A15 trichromium silicide, (111)-plane biaxial strain: -1%; r2SCAN+rVV10; average volume per atom 11 Å³/atom [experimental value: unstrained Cr3Si (Pm-3n): volume 11.81 Å³/atom (diffraction)]
SiC (silicon carbide) (Imm2), (100)-plane biaxial strain: +0.8%; HSE06; theoretical bandgap energy 1.4 eV [experimental value: unstrained SiC (α (mainly 6H), P63mc): band gap 2.86 eV (298 K)]